MgY<sub>2</sub>SiN<sub>4</sub> [No. 121] was studied in DFT-PBEsol, where its theoretical direct band gap equals 2.138 eV. Within SevenNet-0 (machine-learned potential), LaTiAl2O6 [P4/mmm] is found to have a C44 of 74.18 GPa, a ν (Hill average) of 0.320, a polycrystalline longitudinal sound velocity of 7.884 km s⁻¹, a speed of sound (shear waves, polycrystal) of 4.057 km s⁻¹ and a Debye temperature from elastic constants of 622.9 K. RbCaH<sub>3</sub> [No. 221] was studied in DFT-HSE06, where its effective mass of electrons equals 0.48 m_e. MgSn3Se3Te [Pmm2] was studied in DFT-HSE06 (remark: doubtful: it includes the strain energy of another functional's geometry), where its formation energy from the elements equals -0.55 eV/atom. Within DFT-r2SCAN, MoPd<sub>9</sub>Au<sub>2</sub> [No. 139] is found to have a mass per unit volume of 13.03 g/cm^3, a mean NN distance of 2.721 angstrom, a unit-cell parameter a of 5.628 angstrom, a cell length c of 23.30 angstrom and an average nearest-neighbor distance at the 12-coordinate Mo site of 2.744 angstrom. Ca<sub>3</sub>GeSe<sub>4</sub> [No. 123] was studied in DFT-r2SCAN, where its directional harmonic mean hole mass ⟨1/m<sub>h</sub>*⟩⁻¹ equals 0.166 m_e, its shear modulus (VRH average) equals 35.72 GPa, its modulus of elasticity (Hill average) equals 87.74 GPa, its C11 equals 102.5 GPa and its C12 equals 42.18 GPa. W3Mo3Ni2 [P4mm] (+4.5% shear strain between [001] and [110]) was studied in DFT-HSE06, where its theoretical E<sub>g</sub> equals 0.00 eV. AgNi7 [R-3m] was studied in DFT-PBEsol, where its magnetic moment per atom equals 0.50 μ_B/atom. Within DFT-PBEsol, GeS<sub>2</sub> [No. 152] is found to have an effective mass of electrons of 0.52 m_e. HfAuZn4 [P6/mmm] (-2.4% uniaxial strain along [0001]) was studied in DFT-PBEsol, where its theoretical E<sub>g</sub> equals 0.00 eV. MnCoZrSi2 [I-4m2] was studied in DFT (LDA) (remark: doubtful), where its incompressibility equals 203 GPa. Within optB88-vdW, Ga<sub>3</sub>Al<sub>4</sub>P<sub>6</sub>As [No. 160] is found to have a directional harmonic mean hole mass ⟨1/m<sub>h</sub>*⟩⁻¹ of 0.276 m_e. Within DFT-PBEsol, GdY<sub>3</sub>Lu<sub>4</sub>O<sub>12</sub> [No. 6] is found to have a magnetic moment per atom of 0.35 μ_B/atom. TaAu<sub>2</sub> [No. 191] was studied in DFT-r2SCAN, where its formation energy from the elements equals -0.05 eV/atom. MnPdSb<sub>4</sub> [No. 10] (up-down-up-down spin configuration) was studied in DFT-HSE06 (remark: doubtful: it includes the strain energy of another functional's geometry), where its ΔE vs. the calculation with initially parallel spins equals -0.683 meV per Mn atom. Within MS-PBEl, Na3SbF6 [R3] (remark: doubtful: it includes the strain energy of another functional's geometry) is found to have a formation energy from the elements of -2.50 eV/atom. Co<sub>3</sub>Au<sub>3</sub>Sn<sub>2</sub> [No. 6] ([010] axis strained uniaxially by +1%) was studied in DFT-HSE06, where its magnetic moment per atom equals 0.00 μ_B/atom. Be6CdHgTe8 [F-43m] was studied in MACE-MPA-0 (machine-learned potential), where its mean atomic volume equals 26.0 Å³ per atom. PdGa<sub>2</sub>Br<sub>4</sub>Cl<sub>2</sub> [No. 139] was studied in PET-OMAD-S (machine-learned potential), where its formation energy from the elements equals -0.49 eV/atom. TiAlRu [Pmma] was studied in DFT-PBEsol, where its Debye temperature from elastic constants equals 426.9 K. BaSrPd2Rh4In8 [P2/m] was studied in HISS+SOC, where its theoretical E<sub>g</sub> equals 0.00 eV. Within HSE06+D3, TaNb<sub>2</sub>Se<sub>6</sub>H<sub>3</sub> [No. 8] (ordering with Cm symmetry, 67% of pairs unlike) is found to have a theoretical E<sub>g</sub> of 2.12 eV. ordered In<sub>0.375</sub>Ga<sub>0.5</sub>Al<sub>0.125</sub>P [No. 6] was studied in DFT-PBEsol, where its formation energy from the elements equals -0.32 eV/atom. Within DFT-PBEsol, Al<sub>2</sub>Pt<sub>3</sub>Cu<sub>2</sub> [No. 160] is found to have a mass per unit volume of 13.09 g/cm^3, a mean NN distance of 2.551 angstrom, a unit-cell parameter a of 2.790 angstrom, a cell length c of 43.26 angstrom and an average nearest-neighbor distance at the 12-coordinate Al site of 2.687 angstrom. Cs4Au2AsP [Amm2] was studied in PET-OMat-S (machine-learned potential), where its formation energy from the elements equals -0.50 eV/atom. C<sub>10</sub>H<sub>8</sub>I<sub>2</sub>N<sub>2</sub>Pt [No. 15] (at a pressure of 4 GPa) was studied in rVV10, where its mean atomic volume equals 10.9 Å³ per atom. In the lab, C10H8I2N2Pt (C2/c) at ambient pressure shows a volume of 13.24 Å³/atom (295 K, diffraction). COS [R3m] (at 3 GPa) was studied in HSE06+D3, where its relative volume variation equals -23.80 %. B1 MgTe was studied in M06, where its theoretical E<sub>g</sub> equals 1.67 eV. Measurements on MgTe (phase not stated) find a band gap of 3.49 eV. In<sub>2</sub>TeS<sub>4</sub> [No. 12] was studied in MN12-SX, where its theoretical E<sub>g</sub> equals 1.62 eV. orthorhombic Mo₃RuIrPt [Amm2, #38] was studied in PET-OMat-S (machine-learned potential) (remark: without LO-TO splitting), where its highest-frequency Γ mode without LO–TO splitting equals 232 cm-1. Within r2SCAN+D3(BJ), C7H3ClN2O2 [P-1] (at 3 GPa) is found to have a mean atomic volume of 10.4 Å³ per atom. Measurements on C7H3ClN2O2 (P-1) at ambient pressure find a volume of 12.91 Å³/atom (294 K, diffraction). ScP [No. 187] was studied in DFT-r2SCAN, where its average DOS within approximately ±0.2 eV of the Fermi level equals 0.103 states/eV per atom.